Compound & Symmetry & System & Method & Remark & Result & measured \\
\hline
O vacancy near the interface of amorphous HfO$_{2}$ on single-layer WS$_{2}$ & - & 2.1 Å into the amorphous HfO2 from interface 1, total charge +1, reaction: H in the O vacancy → the vacancy + H on a nearby anion & HSE06+D3(BJ) & one path at one site in one model; the products have a lower arrangement; not checked against measurements & reverse barrier 0.30 eV; ΔE = E$_{final}$ − E$_{initial}$ 2.27 eV & - \\
a-InGaO (In:Ga = 1:1) & - & O atom (bonded to 2 In and 1 Ga; 2.93 Å from the defect) at an O vacancy holding one H (charge -1; as H on metal; the missing O was bonded to 1 In and 2 Ga; nearest metals Ga at 1.9 Å, Ga at 2.0 Å, In at 2.2 Å, In at 3.1 Å and Ga at 3.2 Å) & r²SCAN & such values missed their lab check; a learned potential made the glass; it may ionize in a larger cell; metals trap two of the electrons, and in HSE06 such forms are almost never as stable as charge +1; the sign means little, as η is near 1 & ¹⁷O C_Q 5.78 MHz; quadrupolar asymmetry parameter η$_{Q}$ 0.98 & - \\
bare AlN(10-10) & - & C atom (bonded to 2 H and C, and to Al of the surface) of intact adsorbed C2H4, coverage 1.08 per nm² & r2SCAN+rVV10 & - & interatomic distance between bonded C and H atoms 1.09 Å; C–C bond length 1.55 Å; C–Al bond length to the surface 1.97 Å; height relative to the topmost heavy atom of the surface before adsorption 2.0 Å & - \\
amorphous Ga$_{2}$O$_{3}$ & - & Ga atom (neighbours O at 1.85, 1.85 and 1.87 Å; H at 1.59 Å; nearest metal Ga at 2.98 Å; 1.59 Å from the defect) at an O vacancy holding two H (charge +1; as one H on metal and a hydroxyl; the missing O was bonded to 3 Ga; nearest metals Ga at 1.9 Å, Ga at 1.9 Å, Ga at 2.5 Å, Ga at 3.3 Å and Ga at 3.5 Å) & HSE06 on r2SCAN geometries & not checked against measurements; a learned potential made the glass; this method's Ga and In couplings were 30 to 70% too small in two measured radicals; the isotropic part lacks core polarization; this form is never the stable one in HSE06 & isotropic component of the ⁶⁹Ga hyperfine coupling tensor 113 MHz; principal value of A(⁶⁹Ga) with the smallest magnitude 109 MHz; intermediate-magnitude principal value of the ⁶⁹Ga hyperfine tensor 109 MHz; largest-magnitude ⁶⁹Ga A-tensor principal component 120 MHz & - \\
YMgGa & P$\bar{6}$2m & - & r²SCAN & - & unit cell dimension a 7.274 Å; length of lattice vector c 4.417 Å & a = 7.269, c = 4.42 Å (293 K, diffraction) \\
c-Si & - & N at an interstitial site complexed with a substitutional Bi impurity, charge +2, Cs symmetry, local vibrational mode: the highest of 3 & r²SCAN & - & ν$_{harm}$ 882 1/cm; harmonic frequency calculated in the 64-atom host supercell with one k-point 886 1/cm; ν̃_harm (¹⁴N → ¹⁵N at the defect's N) 860 1/cm; harmonic LVM frequency ω with one ³⁰Si instead of ²⁸Si at a distance of 1.71 Å from the defect N atom 878 1/cm & - \\
substitutional Cl at the S site in a freestanding 2H-WS$_{2}$ monolayer under a tensile biaxial strain of 4% & - & - & dielectric-dependent range-separated hybrid r2SCAN & a shallow level, mostly set by the cell's size; depends on the cell's size; such values missed their lab check & E(+/0) - E$_{VBM}$ 1.13 eV; E$_{CBM}$ - E(+/0) 0.77 eV; defect level ε(+1/0) with respect to the vacuum level -5.03 eV & - \\
Sc- and P-codoped o-Hf$_{0.5}$Zr$_{0.5}$O$_{2}$ (Pca2₁), Sc at 3.12% and P at 3.12% of the cation sublattice & - & zero external stress, one Hf$_{15}$Zr$_{15}$ScPO$_{64}$ SQS supercell, one domain, index 1 for the long axis and 3 for the polar axis, pointing along P relative to fluorite & r2SCAN+rVV10 & not checked against measurements & elastic tensor component C$_{11}$ 352 GPa; elastic tensor component C$_{22}$ 371 GPa; elastic tensor component C$_{33}$ 367 GPa; elastic tensor component C$_{23}$ 131 GPa; elastic tensor component C$_{13}$ 112 GPa; elastic tensor component C$_{12}$ 137 GPa & - \\